First-principles data

With DFT (PBE), we obtain for rhombohedral tetraboron carbide a cell length a of 5.643 angstrom and a unit cell dimension c of 12.109 angstrom. Measurements on it find a = 5.6, c = 12.07 Å.

Calculations on CsPbI2Br [Pnma] with SCAN yield a cell length a of 8.980 angstrom, a b of 11.668 angstrom and a unit cell dimension c of 8.671 angstrom.

Calculations on La5Ge3 [P63/mcm] with revPBE yield a cell length a of 9.086 angstrom and a unit cell dimension c of 7.006 angstrom. As measured, it has a = 8.941, c = 6.878 Å.

Calculations on LiGaSe2 [Pna21] with r²SCANh yield a cell length a of 6.865 angstrom, a b of 8.268 angstrom and a unit cell dimension c of 6.581 angstrom. In the lab, LiGaSe2 (Pna21) shows a = 6.832, b = 8.237, c = 6.535 Å (diffraction, on the paper's own axes).

With rVV10, we obtain for MoSi2-type Hf2Cu [I4/mmm] a cell length a of 3.192 angstrom and a unit cell dimension c of 11.196 angstrom. In experiments on it, a = 3.164, c = 11.153 Å (C11b).

With r²SCAN+U, we obtain for Mn7SiO12 [I41/acd] a cell length a of 9.469 angstrom and a unit cell dimension c of 18.760 angstrom. Experiment gives it a = 9.427, c = 18.695 Å (diffraction).

With r2SCAN meta-GGA, we obtain for kesterite CZGeS [I-4] a cell length a of 5.309 angstrom and a unit cell dimension c of 10.533 angstrom. When Cu2ZnGeS4 (I-4) is measured, a = 5.342, c = 10.51 Å (X-ray diffraction).

With HSE06+D3, we obtain for Zr3Al [Pm-3m] a cell length a of 4.287 angstrom. When it is measured, a = 4.372 Å (Cu3Au type).

With revPBE+D3, we obtain for chalcopyrite magnesium silicon diphosphide [I-42d] a cell length a of 5.719 angstrom and a unit cell dimension c of 9.769 angstrom. In the lab, MgSiP2 (I-42d) shows a = 5.718 Å (chalcopyrite, 298 K).

With r²SCAN+rVV10, we obtain for Fe2P-type Pt2Ge a cell length a of 6.704 angstrom and a unit cell dimension c of 3.535 angstrom. Experimentally, Pt2Ge (P-62m) has a = 6.67, c = 3.52 Å (C22).

With PBE+D3, we obtain for antiferroelectric potassium cyanide a cell length a of 4.161 angstrom, a b of 6.108 angstrom and a unit cell dimension c of 5.306 angstrom. When it is measured, a = 4.192 Å (5 K, neutron powder diffraction, on the paper's own axes).

With vdW-DF2, we obtain for KAg2SbS3 [P-1] a cell length a of 7.071 angstrom, a b of 9.855 angstrom, a unit cell dimension c of 11.238 angstrom, a unit-cell parameter α of 91.11 °, a ∠(a, c) of 92.97 ° and an angle between the a and b axes of 90.17 °.

With HSEsol, we obtain for RbSc(SeO3)2 [P63mc] a cell length a of 5.571 angstrom and a unit cell dimension c of 12.189 angstrom. When it is measured, a = 5.593, c = 12.233 Å (298 K, diffraction).

With HSEsol, we obtain for L21 Cu2MnAl a cell length a of 5.945 angstrom. Experiment gives it a = 5.968 Å.

With AM05, we obtain for Heusler Mn2VGa a cell length a of 5.728 angstrom. As measured, it has a = 5.905 Å (polycrystal, X-ray diffraction).

With RPBE, we obtain for LaTi2Al20 [Fd-3m] a cell length a of 14.854 angstrom. Experimentally, it has a = 14.771 Å (298 K, diffraction).

Calculations on tetragonal BiOCl [P4/nmm] with vdW-DF-cx yield a cell length a of 3.894 angstrom and a unit cell dimension c of 7.317 angstrom. As measured, it has a = 3.898, c = 7.395 Å (tetragonal).

With revTPSS, we obtain for 2H-tungsten(IV) selenide a cell length a of 3.271 angstrom and a unit cell dimension c of 13.586 angstrom. In the lab, it shows a = 3.282, c = 12.96 Å (2H hexagonal, quoted from earlier work).

With revPBE+D3, we obtain for Na2Be4(B2O5)(BO3)2 [P1] a cell length a of 8.896 angstrom, a b of 12.674 angstrom, a unit cell dimension c of 15.327 angstrom, a unit-cell parameter α of 89.95 °, a ∠(a, c) of 90.00 ° and an angle between the a and b axes of 69.32 °.

With LAK, we obtain for manganese bismuth telluride [R-3m] a cell length a of 4.443 angstrom and a unit cell dimension c of 43.426 angstrom. As measured, it has a = 4.328, c = 40.912 Å (single crystal, single-crystal X-ray diffraction).

Calculations on vacancy-ordered double perovskite Cs2SnBr6 [Fm-3m] with r2SCAN meta-GGA yield a cell length a of 10.987 angstrom. Experimentally, Cs2SnBr6 (Fm-3m) has a = 10.79 Å (J1_1 (K2PtCl6 type), diffraction).

With DFT (PBE), we obtain for disilver dimolybdate [P-1] (remark: it relaxed far from the starting structure) a cell length a of 6.067 angstrom, a b of 7.918 angstrom, a unit cell dimension c of 7.679 angstrom, a unit-cell parameter α of 116.63 °, a ∠(a, c) of 93.44 ° and an angle between the a and b axes of 100.42 °. Experimentally, it has a = 6.097, b = 7.507, c = 7.678 Å (295 K, powder XRD, on the paper's own axes).

Calculations on gallium chloride [C2/m] with revTPSS yield a cell length a of 13.745 angstrom, a b of 8.161 angstrom, a unit cell dimension c of 8.141 angstrom and a ∠(a, c) of 129.94 °.

With r²SCAN-L, we obtain for SbF3 [Ama2] a cell length a of 7.258 angstrom, a b of 7.471 angstrom and a unit cell dimension c of 4.901 angstrom. In experiments on SbF3 (Ama2), a = 7.26, b = 7.46, c = 4.95 Å (single crystal, single-crystal diffraction, on the paper's own axes).